Computed values

Within GGA-PBEsol, stannite CZTSe (+0.8% biaxial strain in the (001) plane) is found to have a (001) out-of-plane strain of -1.044 %.
Within MACE-MPA-0+D3(BJ) (machine-learned potential), ZnSiO3 (space group R3m) is found to have an average volume per atom of 10.4 Å³/atom. In experiments on ZnSiO3 (C2/c), the volume is 11.05 Å³/atom (diffraction).
CoIr2 (space group P-3m1) (+1% biaxial strain in the (0001) plane) was studied in r²SCAN, where its net magnetization equals 0.62 Bohr magnetons per atom.
Within PW91, Co3Fe (space group Pm-3m) (on the lattice of Pt3Fe) (remark: doubtful: the average over energy may be far from the value at the Fermi level itself, and can even change the other way) is found to have an average DOS within approximately ±0.2 eV of the Fermi level of 1.341 states/eV per atom.